Crystal & Space group & Functional & V/N [Å^3/atom] & expt. \\
\hline
chalcopyrite AgGaS2 & I-42d, #122 & DFT-r2SCAN & 21.5 & volume 21.15 Å³/atom (diffraction) \\